Simulation summary

| compound | space group | system | experimental value | theory | volume [Å³/atom] |
|---|---|---|---|---|---|
| reidite (zirconium(IV) silicate) | - | - | volume = 9.81 Å³/atom (diffraction) | PBEsol | 9.8 |
| hcp metallic silver | P6_3/mmc, #194 | +2% (11-20) biaxial strain | unstrained Ag (P63/mmc): volume = 17.81 Å³/atom (diffraction) | HSEsol | 17.2 |
| SrRu2O6 | P-31m | - | - | PBEsol | 13.5 |
| Ir5Al4Ge | P4/mmm, #123 | under uniaxial strain of -2% in the [110] direction | - | MACE-MPA-0 (machine-learned potential) | 13.9 |
| CaRu2GeAs | I4mm, #107 | +1% (100) biaxial strain | - | optB88-vdW | 18.8 |
| ordered Sc2Si1.5Ge0.5O7 | Pm, #6 | - | - | r2SCAN+rVV10 | 11.3 |
| LaYRu2Si2 | P4mm, #99 | - | - | optB86b-vdW | 20.1 |
| HfZr2Cu | P4/mmm, #123 | +1.6% (001) biaxial strain | - | optB88-vdW | 20.1 |
| CuAl | P4/mmm | - | CuAl (C2/m): volume = 14.03 Å³/atom (diffraction) | MS-PBEl | 13.1 |
| Sr2CaPbTe4 | P2/m, #10 | under uniaxial strain of +1% in the [001] direction | - | HSE06 | 35.8 |
| AuCu4 | I4/m, #87 | - | - | r²SCAN | 12.7 |
| NiPt5Fe2 | I4/mmm | -3.6% biaxial strain in the (001) plane | - | MACE-MPA-0 (machine-learned potential) | 14.0 |
| MoNi5 | P-62m, #189 | - | - | vdW-DF-cx | 11.2 |
| AlBP2 | P3m1, #156 | - | - | PBEsol+D3(BJ) | 15.4 |
| ScKTe2 | P-421m | - | - | PBEsol | 32.2 |
| FeB (iron monoboride) | Cmcm, #63 | +1.2% (001) biaxial strain | unstrained FeB (Pnma): volume = 8.23 Å³/atom (300 K, diffraction) | mBEEF | 8.1 |
| Hf4SbC2As | P-6m2, #187 | - | - | LDA | 15.9 |
| HfGaSe | P4/nmm, #129 | - | - | HSEsol+SOC | 18.3 |
| VTa2 | I4/mmm | - | - | HSE06 | 16.5 |
| ScInSe2O6F2 | Pm, #6 | - | - | r²SCAN | 14.7 |
| AgIn3Sb2Te2 | P-4m2, #115 | +1% (001) biaxial strain | - | BLYP | 38.9 |
| CsN3 (caesium azide) | P4/mmm, #123 | - | - | PET-OMat-S (machine-learned potential) | 23.8 |
| ordered Sr0.5Ca0.5Y2Ag2Au | Imm2, #44 | - | - | r2SCAN+SOC | 24.4 |
| Sc3AgAl2 | P4/mmm, #123 | - | - | SevenNet-l3i5 (machine-learned potential) | 19.7 |
| ordered SrLuCuSe1.5S1.5 | Cm, #8 | under uniaxial strain of +1.5% in the [010] direction | - | PBEsol | 21.7 |
| orthorhombic caesium lead bromide | - | under uniaxial strain of -0.8% in the [010] direction | unstrained CsPbBr3 (Pnma): volume = 39.83 Å³/atom (diffraction) | r²SCAN | 38.4 |
| LiZn2GaS4 | I-42m, #121 | at 5 GPa | - | LDA | 17.6 |
| LaNi2PN | Cmcm, #63 | - | - | r²SCAN | 13.7 |
| ordered Sn1.5Ge1.5Pb | R3m, #160 | - | - | PBEsol | 31.7 |
| NbRh5 | Cmmm, #65 | - | - | r²SCAN | 14.3 |
| zinc-blende CdTe | F-43m | +0.8% uniaxial strain along [110] | unstrained CdTe (F-43m): volume = 34.01 Å³/atom (diffraction) | MACE-MPA-0 (machine-learned potential) | 36.9 |
| NaLi2MoF6 | R-3 | -3% uniaxial strain along [0001] | - | PBEsol | 11.9 |